Computed values

We ran r2SCAN and r2SCAN+rVV10 on orthorhombic Mg4STe3 (Pmm2, no. 25) and found that its refractive indices for light polarised (along a) is 2.187, its refractive indices for light polarised (along b) is 2.188 and its refractive indices for light polarised (along c) is 2.186. When orthorhombic GeHgSe4Sr (Ama2, no. 40) is calculated with DFT (r2SCAN), the refractive indices for light polarised (along a) is 2.382, the refractive indices for light polarised (along b) is 2.551 and the refractive indices for light polarised (along c) is 2.851. When tetragonal lead zirconate titanate 50/50 (Pb2ZrTiO6) (P4mm, no. 99) is calculated with DFT (r2SCAN), the refractive indices for light polarised (across c) is 2.453 and the refractive indices for light polarised (along c) is 2.388. Experiment gives PbZr0.5Ti0.5O3 (alloy, P4mm) a refractive index of 2.54 (film, ellipsometry at 633 nm). When monoclinic Be2MgS3 (Cc, no. 9) is calculated with DFT (r2SCAN), the refractive indices for light polarised (at θ = 49° from z and φ = 180° from x) is 2.130, the refractive indices for light polarised (along b) is 2.132 and the refractive indices for light polarised (at θ = 41° from z and φ = 0° from x) is 2.137. We ran DFT (r2SCAN) on orthorhombic B7Li5O14Rb2 (Ama2, no. 40) and found that its refractive indices for light polarised (along a) is 1.550, its refractive indices for light polarised (along b) is 1.567 and its refractive indices for light polarised (along c) is 1.573. We ran DFT (r2SCAN) on KLaGeSe4 (P21) and found that its refractive indices for light polarised (at θ = 3° from z and φ = 0° from x) is 2.097, its refractive indices for light polarised (along b) is 2.407 and its refractive indices for light polarised (at θ = 87° from z and φ = 180° from x) is 2.417. When tetragonal Ag2InS4Sc (I-4, no. 82) is calculated with DFT (r2SCAN), the refractive indices for light polarised (across c) is 2.454 and the refractive indices for light polarised (along c) is 2.445. We ran DFT (r2SCAN) on defect chalcopyrite Al2HgTe4 and found that its refractive indices for light polarised (across c) is 2.900 and its refractive indices for light polarised (along c) is 2.833. We ran DFT (r2SCAN) on monoclinic O7Si2SnZr (C2, no. 5) and found that its refractive indices for light polarised (at θ = 1° from z and φ = 0° from x) is 1.903, its refractive indices for light polarised (along b) is 1.984 and its refractive indices for light polarised (at θ = 89° from z and φ = 180° from x) is 2.042. When orthorhombic magnesium tin nitride (MgSnN2) (Pna2_1, no. 33) is calculated with DFT (r2SCAN), the refractive indices for light polarised (along a) is 2.358, the refractive indices for light polarised (along b) is 2.303 and the refractive indices for light polarised (along c) is 2.379. We ran r2SCAN and r2SCAN+rVV10 on hexagonal molybdenum sulfoselenide (MoSeS) (P-6m2, no. 187) and found that its refractive indices for light polarised (across c) is 3.940 and its refractive indices for light polarised (along c) is 2.525. We ran DFT (r2SCAN) on alpha-Al4C4Si and found that its refractive indices for light polarised (across c) is 2.610 and its refractive indices for light polarised (along c) is 2.788. When monoclinic S3Se3Zr2 (Pm, no. 6) is calculated with DFT (r2SCAN), the refractive indices for light polarised (at θ = 3° from z and φ = 180° from x) is 2.372, the refractive indices for light polarised (at θ = 87° from z and φ = 0° from x) is 2.898 and the refractive indices for light polarised (along b) is 3.114. We ran r2SCAN and r2SCAN+rVV10 on monoclinic P2PdS6 (C2, no. 5) and found that its refractive indices for light polarised (at θ = 1° from z and φ = 0° from x) is 2.479, its refractive indices for light polarised (at θ = 89° from z and φ = 180° from x) is 3.639 and its refractive indices for light polarised (along b) is 3.667. When triclinic CuInS5Zn3 (P1, no. 1) is calculated with DFT (r2SCAN), the refractive indices for light polarised (at θ = 86° from z and φ = 87° from x) is 2.478, the refractive indices for light polarised (at θ = 5° from z and φ = −52° from x) is 2.487 and the refractive indices for light polarised (at θ = 87° from z and φ = 177° from x) is 2.522. We ran DFT (r2SCAN) on hexagonal dipotassium hexafluorotitanate (K2TiF6) (P6_3mc, no. 186) and found that its refractive indices for light polarised (across c) is 1.486 and its refractive indices for light polarised (along c) is 1.470. Experiment gives K2TiF6 (P-3m1) a refractive index of 1.476 (powder, at 589 nm, in the basal plane, grain immersion in white light) and a refractive index of 1.456 (powder, at 589 nm, along c, grain immersion in white light). When monoclinic Bi3FO14Se5 (P2_1, no. 4) is calculated with DFT (r2SCAN), the refractive indices for light polarised (at θ = 60° from z and φ = 180° from x) is 1.935, the refractive indices for light polarised (along b) is 1.984 and the refractive indices for light polarised (at θ = 30° from z and φ = 0° from x) is 1.996. When trigonal AgCaF6La (P3, no. 143) is calculated with DFT (r2SCAN), the refractive indices for light polarised (across c) is 1.638 and the refractive indices for light polarised (along c) is 1.647. We ran DFT (r2SCAN) on pirquitasite (AZTS) (I-4, no. 82) and found that its refractive indices for light polarised (across c) is 2.607 and its refractive indices for light polarised (along c) is 2.587. When rhombohedral HgMgSSe (R3m, no. 160) is calculated with DFT (r2SCAN), the refractive indices for light polarised (across c) is 2.632 and the refractive indices for light polarised (along c) is 2.438. We ran r2SCAN and r2SCAN+rVV10 on CdZnTe2 (Cm) and found that its refractive indices for light polarised (along b) is 2.770, its refractive indices for light polarised (at θ = 81° from z and φ = 0° from x) is 2.772 and its refractive indices for light polarised (along c) is 2.788. When Ta9O21(PO4) (I-4) is calculated with DFT (r2SCAN), the refractive indices for light polarised (across c) is 2.123 and the refractive indices for light polarised (along c) is 2.091. We ran r2SCAN and r2SCAN+rVV10 on MgInGaSe4 (I-4) and found that its refractive indices for light polarised (across c) is 2.390 and its refractive indices for light polarised (along c) is 2.441. We ran DFT (r2SCAN) on orthorhombic AlLi3O5Si (Pna2_1, no. 33) and found that its refractive indices for light polarised (along a) is 1.605, its refractive indices for light polarised (along b) is 1.604 and its refractive indices for light polarised (along c) is 1.624.